Computed values

Na2PbGeTe2Se2 (space group Fmm2) was studied in PET-MAD-S 1.6 (machine-learned potential) (remark: doubtful: it relaxed to a cell whose proportions differ from the given one's by over 8%), where its volume equals 29 Å³ per atom.
Within PBEsol+DMFT, ilmenite lithium niobate (+4.5% shear strain between [1-100] and [11-20]) is found to have a largest lasting moment of a d shell in the paramagnet of 0.000 μB and a largest instantaneous moment of a d shell of 1.365 μB.
Within GGA-PBEsol, Sr2PtCoSi2 (space group #115) is found to have a volume of 23 Å³ per atom.
Cd2HfO4 (space group C2/m) (+0.75% biaxial strain in the (001) plane) was studied in GGA-PBEsol, where its lowest optical phonon at the zone centre (negative if imaginary) equals 52.56 cm⁻¹.
In the lab, Cu3PS4 (Pmn21) shows a volume of 17.52 Å³/atom (diffraction). Cu3PS4 (copper thiophosphate) (space group #215) was studied in PET-MAD-S 1.6 (machine-learned potential), where its volume equals 17 Å³ per atom.
Within GGA-PBEsol, Ti2Mo (space group Fmmm) is found to have a density of states within about 0.2 eV of the Fermi level of 1.350 states/eV per atom, a mean Fermi velocity of 2.782 10⁵ m/s, a Drude plasma energy (mean over directions) of 4.886 eV and a resistivity times mean free path, ρλ (mean over directions) of 7.374 10⁻¹⁶ Ω m².
Within HSE06, Nb2Ta2CN3 (space group Pm) (remark: doubtful: it includes the strain energy of another functional's geometry) is found to have a formation energy of -1.0 eV per atom.
Within r²SCAN, Mg2Cd3S4Se (space group #44) (+1.5% biaxial strain in the (001) plane, other dimensions held) is found to have a mean distance to the nearest neighbour of 2.531 Å, a shortest distance from Se to its first shell of neighbours of 2.583 Å and a longest distance from Se to its first shell of neighbours of 2.658 Å.
Within HSE06+D3, γ-GaSe (space group R3m) (+1.5% shear strain between [11-20] and [1-100]) is found to have a lowest optical phonon at the zone centre (negative if imaginary) of 57.50 cm⁻¹.
Rb2PbCd2Se4 (space group C2/m) (+2% uniaxial strain along [010]) was studied in HSE06, where its calculated band gap equals 2.0 eV.
Within optB88-vdW, Mo2Ru2CoIrSi6 (space group #42) (+3.6% shear strain between [010] and [001]) is found to have a density of states within about 0.4 eV of the Fermi level of 0.437 states/eV per atom.
CaAs2N4 (space group #9) was studied in r²SCAN, where its mean distance from As to its 4 nearest neighbours equals 1.797 Å.
Within HSE12s, Cd2Hg2SSe2Te (space group #38) is found to have a calculated band gap of 0.3 eV.
Within LDA, Sr2Cd2SiGe (space group P4mm) is found to have a density of states within about 0.2 eV of the Fermi level of 0.220 states/eV per atom and a Drude plasma energy (along c) of 0.836 eV.
Ba3Be3As2PH3 (space group #146) was studied in r²SCAN, where its mean electron effective mass equals 0.82 electron masses.
HfTaGaC (space group #164) was studied in HSE06, where its volume equals 15 Å³ per atom.